First-principles data

Formula & Space group & System & Theory & Remark & Result & experiment \\
\hline
Hf$_{8}$V & #139 & - & r2SCAN & - & atomic volume 21.2 A^3/atom & - \\
C$_{4}$H$_{10}$N$_{12}$O$_{8}$ & #15 & - & r2SCAN+D4 & - & theoretical direct gap E$_{g}$,dir 3.638 eV & - \\
S$_{4}$Se$_{2}$Sn$_{2}$Ta & #156 & - & r2SCAN-L & doubtful: it includes the strain energy of another functional's geometry & formation enthalpy -0.42 eV per atom & - \\
MgCdSeTe & R3m & -1% biaxial strain in the (10-10) plane & PBEsol & - & atomic volume 29.9 A^3/atom & - \\
Ge$_{3}$PbTe$_{4}$ & #221 & - & MACE-MPA-0 (machine-learned potential) & - & atomic volume 29.5 A^3/atom & - \\
Al$_{6}$As$_{5}$P & #146 & - & r2SCAN & - & G$_{Hill}$ 45.03 GPa; polycrystalline Young's modulus (Hill) 113.4 GPa; elastic modulus C$_{11}$ 144.9 GPa; elastic modulus C$_{12}$ 52.98 GPa; elastic modulus C$_{13}$ 36.48 GPa & - \\
O$_{5}$Os$_{2}$P & #141 & -3% uniaxial strain along [001] & PBEsol & - & density of states within about 0.4 eV of the Fermi energy 0.132 states/eV per atom; uniaxial stress (tension positive) -4.142 GPa & - \\
AlCoRh & #216 & - & PET-OMat-S (machine-learned potential) & - & polycrystalline longitudinal elastic wave velocity v$_{l}$ 4.908 km/s; polycrystalline transverse sound velocity 1.710 km/s; θ$_{D}$ from the mean sound velocity 230.9 K & - \\
Nb4TiC3 & P63/mmc & at 8 GPa & GAM & - & density of states within about 0.4 eV of the Fermi energy 0.669 states/eV per atom & - \\
CaTiGe2O7 & C2 & +1% biaxial strain in the (001) plane & r2SCAN & - & theoretical direct gap E$_{g}$,dir 3.596 eV & - \\
Lu3YO6 & R-3 & on the lattice of Lu3ScO6 & r2SCAN & doubtful & direction-averaged hole mass m$_{h}$ (harmonic mean) 1.803 mₑ & - \\
2H-ScCuO2 & P63/mmc & +1.5% shear strain between [11-20] and [1-100] & HSE06 & - & mean nearest-neighbour (NN) spacing 1.906 Å; d$_{min}$(O–first shell) 1.837 Å; longest O–neighbour distance in the first coordination sphere 1.837 Å & - \\
PtS$_{4}$Ti & #164 & - & r2SCAN+D3(BJ) & - & theoretical energy band gap 0.26 eV & - \\
InGaAl3P5 & R3m & - & PET-MAD-S 1.6 (machine-learned potential) & - & atomic volume 21.5 A^3/atom & - \\
CO2-III & Cmce & at 2 GPa & HSE06+D3 & - & atomic volume 12.9 A^3/atom & CO2 (Pa-3) at ambient pressure: volume 14.82 Å³/atom (150 K, diffraction) \\
GeLaMn & #129 & - & r2SCAN+SOC & - & density of states within about 0.2 eV of the Fermi energy 0.897 states/eV per atom; maximum local spin moment 3.486 Bohr magnetons; maximum absolute local orbital moment 0.003 Bohr magnetons & ordered moment 2.41 μB (for Mn, 280 K, neutron powder diffraction) \\